Simulation summary

Crystal; Space group; System; Theory; Volume [Å³/atom]; lab value
AlB2-type B2Ta; P6/mmm; biaxial ε_∥ = -0.75%, (0001) plane; PET-OMat-S (machine-learned potential); 9.1; unstrained B2Ta (P6/mmm): volume = 8.98 Å³/atom (diffraction)
Ge3MoSi3W2; Cm; [001] axis strained uniaxially by +0.75%; SevenNet-0 (machine-learned potential); 14.6; -